DFT results

Within PET-MAD-S 1.6+D3(BJ) (machine-learned potential), AgCuGa2Te3Se (Pc, monoclinic) is found to have an isotropic shear modulus μ (Hill approximation) of 18.17 GPa, an E_VRH of 48.72 GPa, a max. Γ phonon freq. (computed cell) of 235.6 cm^-1, a total energy with respect to the P1 configuration with 67% unlike-atom pairs of 29.90 meV per atom, a Hill-averaged Poisson ratio of 0.341 and a longitudinal acoustic velocity (polycrystalline average) of 3.573 km s⁻¹.
Li2YScSe4 (P2/m, monoclinic) was studied in r2SCAN, where its isotropic shear modulus μ (Hill approximation) equals 30.43 GPa, its E_VRH equals 75.19 GPa, its Hill-averaged Poisson ratio equals 0.235, its longitudinal acoustic velocity (polycrystalline average) equals 4.479 km s⁻¹ and its shear sound speed (polycrystalline) equals 2.635 km s⁻¹.
Ti2CrIr2NiGa2 (P-4m2, tetragonal) was studied in PBEsol, where its isotropic shear modulus μ (Hill approximation) equals 73.59 GPa, its E_VRH equals 198.0 GPa, its single-crystal elastic constant C11 equals 346.7 GPa, its single-crystal elastic constant C12 equals 100.9 GPa, its single-crystal elastic constant C13 equals 192.3 GPa and its single-crystal elastic constant C33 equals 259.5 GPa.
Within PET-MAD-S 1.6 (machine-learned potential), La2C2P4ClF (Pm) (remark: doubtful: it relaxed to a cell whose proportions differ from the given one's by over 8%) is found to have an isotropic shear modulus μ (Hill approximation) of 15.71 GPa, an E_VRH of 42.07 GPa, a Hill-averaged Poisson ratio of 0.339, a longitudinal acoustic velocity (polycrystalline average) of 4.242 km s⁻¹, a shear sound speed (polycrystalline) of 2.093 km s⁻¹ and an elastic-constant Debye temperature T_D of 248.8 K.
TaNb2CrN4 (R3m, rhombohedral) was studied in PET-OMat-S (machine-learned potential), where its isotropic shear modulus μ (Hill approximation) equals 92.24 GPa, its E_VRH equals 248.1 GPa, its single-crystal elastic constant C11 equals 403.0 GPa, its single-crystal elastic constant C12 equals 237.3 GPa, its single-crystal elastic constant C13 equals 193.4 GPa and its single-crystal elastic constant C33 equals 355.2 GPa.
Within vdW-DF-cx, CSe2 (P42/mnm) is found to have an isotropic shear modulus μ (Hill approximation) of 1.85 GPa, an E_VRH of 4.83 GPa, a single-crystal elastic constant C11 of 4.87 GPa, a single-crystal elastic constant C12 of 3.70 GPa and a single-crystal elastic constant C13 of 3.70 GPa.
Ca8Co (Fm-3m, cubic) was studied in r2SCAN, where its isotropic shear modulus μ (Hill approximation) equals 8.87 GPa, its E_VRH equals 22.96 GPa, its single-crystal elastic constant C11 equals 24.87 GPa, its single-crystal elastic constant C12 equals 15.40 GPa, its single-crystal elastic constant C44 equals 13.49 GPa and its Hill-averaged Poisson ratio equals 0.294.
Within PET-OMat-S (machine-learned potential), Zr5Ru4In (P4/mmm, tetragonal) is found to have an isotropic shear modulus μ (Hill approximation) of 49.23 GPa, an E_VRH of 131.0 GPa, a single-crystal elastic constant C11 of 269.7 GPa, a single-crystal elastic constant C12 of 71.17 GPa, a single-crystal elastic constant C13 of 109.8 GPa and a single-crystal elastic constant C33 of 122.0 GPa.
Ta5Re3 (P4/mmm, tetragonal) was studied in PET-OMat-S (machine-learned potential), where its isotropic shear modulus μ (Hill approximation) equals 123.3 GPa, its E_VRH equals 318.5 GPa, its single-crystal elastic constant C11 equals 428.9 GPa, its single-crystal elastic constant C12 equals 171.1 GPa, its single-crystal elastic constant C13 equals 175.9 GPa and its single-crystal elastic constant C33 equals 386.2 GPa.
L12 Ni3Fe (Pm-3m) was studied in SevenNet-l3i5 (machine-learned potential), where its isotropic shear modulus μ (Hill approximation) equals 85.63 GPa, its E_VRH equals 224.3 GPa, its single-crystal elastic constant C11 equals 266.0 GPa, its single-crystal elastic constant C12 equals 161.7 GPa, its single-crystal elastic constant C44 equals 119.4 GPa and its Hill-averaged Poisson ratio equals 0.310. Experimentally, it has a C11 of 246 GPa (298 K), a C12 of 153.8 GPa (rectangular parallelepiped resonance) and a C44 of 124 GPa (298 K).
Co3Ni (R-3m, rhombohedral) was studied in MEAM (force field), where its isotropic shear modulus μ (Hill approximation) equals 88.64 GPa, its E_VRH equals 232.3 GPa, its single-crystal elastic constant C11 equals 335.5 GPa, its single-crystal elastic constant C12 equals 145.1 GPa, its single-crystal elastic constant C13 equals 135.0 GPa and its single-crystal elastic constant C33 equals 338.0 GPa.
Within PET-OMAD-S (machine-learned potential), CsSbSeTe (R3m) is found to have an isotropic shear modulus μ (Hill approximation) of 15.23 GPa, an E_VRH of 39.21 GPa, a single-crystal elastic constant C11 of 49.97 GPa, a single-crystal elastic constant C12 of 17.83 GPa, a single-crystal elastic constant C13 of 21.55 GPa and a single-crystal elastic constant C33 of 55.57 GPa.
GdC2 (C2/c) was studied in PET-OMat-S (machine-learned potential), where its isotropic shear modulus μ (Hill approximation) equals 44.32 GPa, its E_VRH equals 113.8 GPa, its Hill-averaged Poisson ratio equals 0.284, its longitudinal acoustic velocity (polycrystalline average) equals 4.645 km s⁻¹, its shear sound speed (polycrystalline) equals 2.552 km s⁻¹ and its elastic-constant Debye temperature T_D equals 345.4 K.
Within EAM (force field), Pd3Co3Ni (I4mm, tetragonal) is found to have an isotropic shear modulus μ (Hill approximation) of 57.10 GPa, an E_VRH of 154.7 GPa, a Hill-averaged Poisson ratio of 0.354, a longitudinal acoustic velocity (polycrystalline average) of 4.970 km s⁻¹, a shear sound speed (polycrystalline) of 2.360 km s⁻¹ and an elastic-constant Debye temperature T_D of 337.6 K.
Pb4HgSeTe4 (I4/mmm, tetragonal) was studied in SevenNet-l3i5 (machine-learned potential), where its isotropic shear modulus μ (Hill approximation) equals 17.84 GPa, its E_VRH equals 44.32 GPa, its single-crystal elastic constant C11 equals 55.23 GPa, its single-crystal elastic constant C12 equals 32.92 GPa, its single-crystal elastic constant C13 equals 0.59 GPa and its single-crystal elastic constant C33 equals 79.45 GPa.
Within PET-OMat-S (machine-learned potential), Ti5CoZn4 (P4/mmm, tetragonal) is found to have an isotropic shear modulus μ (Hill approximation) of 34.51 GPa, an E_VRH of 94.34 GPa, a single-crystal elastic constant C11 of 143.3 GPa, a single-crystal elastic constant C12 of 101.5 GPa, a single-crystal elastic constant C13 of 110.2 GPa and a single-crystal elastic constant C33 of 132.2 GPa.
CuCd2AlTe4 (I-42m, tetragonal) was studied in PET-MAD-S 1.6 (machine-learned potential), where its isotropic shear modulus μ (Hill approximation) equals 17.39 GPa, its E_VRH equals 46.20 GPa, its single-crystal elastic constant C11 equals 58.18 GPa, its single-crystal elastic constant C12 equals 36.53 GPa, its single-crystal elastic constant C13 equals 38.45 GPa and its single-crystal elastic constant C33 equals 60.11 GPa.
In6MoO12 (R-3, rhombohedral) was studied in PET-OMat-S (machine-learned potential), where its isotropic shear modulus μ (Hill approximation) equals 59.42 GPa, its E_VRH equals 157.0 GPa, its single-crystal elastic constant C11 equals 213.9 GPa, its single-crystal elastic constant C12 equals 105.8 GPa, its single-crystal elastic constant C13 equals 108.8 GPa and its single-crystal elastic constant C33 equals 245.2 GPa.
Within SevenNet-l3i5 (machine-learned potential), MnPtGe (P63/mmc) is found to have an isotropic shear modulus μ (Hill approximation) of 13.64 GPa, an E_VRH of 39.27 GPa, a single-crystal elastic constant C11 of 173.2 GPa, a single-crystal elastic constant C12 of 159.5 GPa, a single-crystal elastic constant C13 of 78.83 GPa and a single-crystal elastic constant C33 of 100.1 GPa.
Within PBEsol, AuRhS2 (P2/c, monoclinic) is found to have an isotropic shear modulus μ (Hill approximation) of 36.54 GPa, an E_VRH of 99.66 GPa, a Hill-averaged Poisson ratio of 0.364, a longitudinal acoustic velocity (polycrystalline average) of 4.507 km s⁻¹, a shear sound speed (polycrystalline) of 2.086 km s⁻¹ and an elastic-constant Debye temperature T_D of 267.0 K.
SrScIr2Ga2 (P-3m1, trigonal) was studied in SevenNet-l3i5 (machine-learned potential), where its isotropic shear modulus μ (Hill approximation) equals 24.86 GPa, its E_VRH equals 67.35 GPa, its single-crystal elastic constant C11 equals 135.9 GPa, its single-crystal elastic constant C12 equals 78.47 GPa, its single-crystal elastic constant C13 equals 48.15 GPa and its single-crystal elastic constant C33 equals 96.76 GPa.
Within EAM (force field), Ti5CuNi2 (P4/mmm, tetragonal) is found to have an isotropic shear modulus μ (Hill approximation) of 32.45 GPa, an E_VRH of 89.02 GPa, a max. Γ phonon freq. (computed cell) of 355.2 cm^-1, a total-energy difference E − E(ordered I4/mmm) of -0.254 meV per atom, a Hill-averaged Poisson ratio of 0.372 and a longitudinal acoustic velocity (polycrystalline average) of 5.280 km s⁻¹.
Within PET-OMAD-S (machine-learned potential), LuLi4 (I4/m, tetragonal) is found to have an isotropic shear modulus μ (Hill approximation) of 9.47 GPa, an E_VRH of 24.13 GPa, a single-crystal elastic constant C11 of 30.59 GPa, a single-crystal elastic constant C12 of 6.85 GPa, a single-crystal elastic constant C13 of 11.23 GPa and a single-crystal elastic constant C33 of 45.28 GPa.
MgScPd2 (Cmmm, orthorhombic) was studied in PET-MAD-S 1.6 (machine-learned potential), where its isotropic shear modulus μ (Hill approximation) equals 35.33 GPa, its E_VRH equals 93.47 GPa, its Hill-averaged Poisson ratio equals 0.323, its longitudinal acoustic velocity (polycrystalline average) equals 4.428 km s⁻¹, its shear sound speed (polycrystalline) equals 2.265 km s⁻¹ and its elastic-constant Debye temperature T_D equals 293.8 K.
Mn2Co4Pd (R3m, rhombohedral) was studied in MACE-MPA-0 (machine-learned potential), where its isotropic shear modulus μ (Hill approximation) equals 75.43 GPa, its E_VRH equals 191.5 GPa, its single-crystal elastic constant C11 equals 258.6 GPa, its single-crystal elastic constant C12 equals 84.19 GPa, its single-crystal elastic constant C13 equals 67.65 GPa and its single-crystal elastic constant C33 equals 290.5 GPa.
Within MACE-MPA-0 (machine-learned potential), YIn3Ge4O14 (R-3m, rhombohedral) is found to have an isotropic shear modulus μ (Hill approximation) of 86.39 GPa, an E_VRH of 224.8 GPa, a single-crystal elastic constant C11 of 319.6 GPa, a single-crystal elastic constant C12 of 127.0 GPa, a single-crystal elastic constant C13 of 141.3 GPa and a single-crystal elastic constant C33 of 246.1 GPa.
Mo2Ni (I4/mcm) was studied in PET-OMat-S (machine-learned potential), where its isotropic shear modulus μ (Hill approximation) equals 72.31 GPa, its E_VRH equals 196.2 GPa, its single-crystal elastic constant C11 equals 319.0 GPa, its single-crystal elastic constant C12 equals 215.6 GPa, its single-crystal elastic constant C13 equals 172.9 GPa and its single-crystal elastic constant C33 equals 302.3 GPa.
Within SevenNet-l3i5 (machine-learned potential), Cu2CdSiSe3Te (Cm) (at 0.5 GPa) is found to have an isotropic shear modulus μ (Hill approximation) of 19.02 GPa, an E_VRH of 51.43 GPa, a Hill-averaged Poisson ratio of 0.352, a longitudinal acoustic velocity (polycrystalline average) of 3.919 km s⁻¹, a shear sound speed (polycrystalline) of 1.874 km s⁻¹ and an elastic-constant Debye temperature T_D of 216.8 K.
Within PET-MAD-S 1.6 (machine-learned potential), Fr2KGaCl6 (Fm-3m, cubic) is found to have an isotropic shear modulus μ (Hill approximation) of 11.39 GPa, an E_VRH of 29.28 GPa, a single-crystal elastic constant C11 of 45.82 GPa, a single-crystal elastic constant C12 of 11.15 GPa, a single-crystal elastic constant C44 of 8.55 GPa and a Hill-averaged Poisson ratio of 0.285.
Within PET-MAD-S 1.6+D3(BJ) (machine-learned potential), ordered Cs0.4Na0.6Br (C2/m, monoclinic) is found to have an isotropic shear modulus μ (Hill approximation) of 8.50 GPa, an E_VRH of 21.99 GPa, a Hill-averaged Poisson ratio of 0.293, a longitudinal acoustic velocity (polycrystalline average) of 2.845 km s⁻¹, a shear sound speed (polycrystalline) of 1.540 km s⁻¹ and an elastic-constant Debye temperature T_D of 157.9 K.
Within EAM (force field), Ni7Ag (Fm-3m, cubic) is found to have an isotropic shear modulus μ (Hill approximation) of 63.91 GPa, an E_VRH of 166.9 GPa, a single-crystal elastic constant C11 of 192.3 GPa, a single-crystal elastic constant C12 of 119.2 GPa, a single-crystal elastic constant C44 of 92.89 GPa and a Hill-averaged Poisson ratio of 0.306.
Within EAM (force field), Cu8AgAu (P2/m) is found to have an isotropic shear modulus μ (Hill approximation) of 23.19 GPa, an E_VRH of 65.46 GPa, a Hill-averaged Poisson ratio of 0.411, a longitudinal acoustic velocity (polycrystalline average) of 3.875 km s⁻¹, a shear sound speed (polycrystalline) of 1.506 km s⁻¹ and an elastic-constant Debye temperature T_D of 215.1 K.